{"compound": "trigonal EuSnN2", "space_group": "#156", "method": "r²SCAN+rVV10", "theoretical band-gap energy [eV]": 0.0}
{"compound": "cubic Ni2AgSn", "space_group": "#216", "method": "DFT-LDA", "theoretical band-gap energy [eV]": 0.0}
{"compound": "MnZnO2", "space_group": "P3m1", "system": "+3% biaxial strain in the (0001) plane", "method": "rSCAN", "theoretical band-gap energy [eV]": 0.0}
{"compound": "cubic perovskite PbSnO3", "space_group": "#221", "measured": "PbSnO3 (Fd-3m): band gap 2.8 eV (powder, UV-vis diffuse reflectance)", "method": "DFT (PBEsol)", "theoretical band-gap energy [eV]": 1.5}
{"compound": "monoclinic HfTiV2O8", "space_group": "#3", "method": "AM05", "theoretical band-gap energy [eV]": 0.0}
{"compound": "orthorhombic KLaHf2O6", "space_group": "#38", "system": "8 GPa, relaxed from monoclinic Cm", "method": "HSE06 hybrid DFT", "theoretical band-gap energy [eV]": 5.1}
{"compound": "trigonal HfTaNb2N4", "space_group": "#156", "system": "P3m1 configuration, 10% heteroatomic pairs", "method": "PBE+rVV10L", "theoretical band-gap energy [eV]": 0.0}
{"compound": "trigonal Si3Ge2Sn", "space_group": "#156", "system": "+2.25% uniaxial strain parallel to [1-100]", "method": "DFT-LDA", "theoretical band-gap energy [eV]": 0.0}
{"compound": "cubic Li2Se", "space_group": "#225", "method": "DFT-LDA", "theoretical band-gap energy [eV]": 2.7}
{"compound": "orthorhombic MgB2Si2", "space_group": "#58", "method": "DFT (PBEsol)", "theoretical band-gap energy [eV]": 0.0}
{"compound": "orthorhombic W2MoO9", "space_group": "#65", "system": "+2% strain along the [010] axis, no transverse cell relaxation", "method": "DFT (PBEsol)", "theoretical band-gap energy [eV]": 0.2}
{"compound": "monoclinic SnGe7Se8", "space_group": "#8", "system": "-1% uniaxial strain parallel to [100]", "method": "DFT-LDA", "theoretical band-gap energy [eV]": 0.5}
{"compound": "hexagonal Pr2MoN2O2", "space_group": "#187", "system": "at 2.5 GPa", "method": "PBE+U", "theoretical band-gap energy [eV]": 0.0}
{"compound": "monoclinic TiSiO4", "space_group": "#3", "method": "AM05", "theoretical band-gap energy [eV]": 3.5}
{"compound": "rhombohedral Fe3In2", "space_group": "#166", "method": "DFT (PBE)", "theoretical band-gap energy [eV]": 0.0}
{"compound": "rhombohedral Cs4ZrSnI12", "space_group": "#166", "system": "(11-20) in-plane biaxial strain of +2.25%", "method": "HSE06@PBE", "theoretical band-gap energy [eV]": 1.3}
{"compound": "4H-SiC", "system": "at 5 GPa", "measured": "SiC (4H, P63mc) at ambient pressure: band gap 3.2 eV (298 K)", "method": "GW (G0W0@PBE)", "theoretical band-gap energy [eV]": 3.1}
{"compound": "tetragonal Li2PtF6", "space_group": "#136", "system": "+3% biaxial strain in (001), no Poisson relaxation", "method": "mBJ", "theoretical band-gap energy [eV]": 4.0}
{"compound": "MgCu2-type ZrV2", "system": "(110) in-plane biaxial strain of -1%", "measured": "unstrained ZrV2 (Fd-3m): band gap 0 eV (a metal, no gap)", "method": "DFT (PBEsol)", "theoretical band-gap energy [eV]": 0.0}
{"compound": "monoclinic Ge8SSe7", "space_group": "#6", "method": "rev-vdW-DF2", "theoretical band-gap energy [eV]": 0.7}
{"compound": "PtNiAl2", "space_group": "Pmn21", "system": "-3% biaxial strain in the (100) plane", "method": "DFT (PBEsol)", "theoretical band-gap energy [eV]": 0.0}
{"compound": "cubic WO3", "space_group": "#221", "system": "(110) in-plane biaxial strain of -1%", "measured": "unstrained WO3 (P21/c): band gap 2.8 eV (approximate)", "method": "WC", "theoretical band-gap energy [eV]": 0.6}
{"compound": "laffittite (AgHgAsS3)", "system": "+1.6% biaxial strain in (010), no Poisson relaxation", "measured": "unstrained AgHgAsS3 (Cc): band gap 1.9 eV (powder)", "method": "r2SCAN meta-GGA", "theoretical band-gap energy [eV]": 1.5}
{"compound": "orthorhombic CsCu2Cl3", "space_group": "#63", "system": "at the lattice parameters of CsCu2Br3", "method": "GLLB-SC", "theoretical band-gap energy [eV]": 4.8}